First-principles data

rev-vdW-DF2 gives SeO3 (space group Cmcm) a volume of 19 Å³/atom. In experiments on SeO3 (P-421c), the volume is 15.32 Å³/atom (diffraction).
DFT (r2SCAN) predicts that PdCu2Ag (space group P4/mmm) has a volume of 14 Å³/atom.
SG4 predicts that AgPd7Al8 (space group Cm) has a volume of 15 Å³/atom.
DFT-PBEsol gives Ga6AlN2As5 (space group Cm) (uniaxially strained by -3.6% along [010]) a volume of 18 Å³/atom.
DFT-PBEsol gives Pb3Hg2ZnTe6 (space group Cm) a volume of 34 Å³/atom.
hybrid DFT (HSE06) gives MoCo (space group Pnma) a volume of 13 Å³/atom.
r2SCAN+D3(BJ) gives C18H12AgS12 (space group P-1) a volume of 13 Å³/atom.
rVV10 predicts that Kr (space group Fm-3m) (P = 8 GPa) has a volume of 28 Å³/atom.
hybrid DFT (HSE06) gives ScPtCuAl (space group F-43m) a volume of 16 Å³/atom.
PET-OMat-S (machine-learned potential) gives BaSn3S4 (space group Cmmm) a volume of 27 Å³/atom.
r2SCAN+D3(BJ) predicts that CI4 (space group I-42m) (-1.6% uniaxial strain along [110]) has a volume of 37 Å³/atom.
DFT-PBEsol gives Sc4Cu3Pd (space group Cmmm) a volume of 17 Å³/atom.
hybrid DFT (HSE06) predicts that TaMo6 (space group Fmmm) has a volume of 16 Å³/atom.
PBEsol+D3(BJ) gives NaBa2O6Br (space group Fm-3m) a volume of 13 Å³/atom.
DFT-PBEsol gives Al7NAs6 (space group R3m) a volume of 21 Å³/atom.
MACE-MPA-0 (machine-learned potential) predicts that FeSi-type MnSi has a volume of 12 Å³/atom. When it is measured, the volume is 11.82 Å³/atom (diffraction).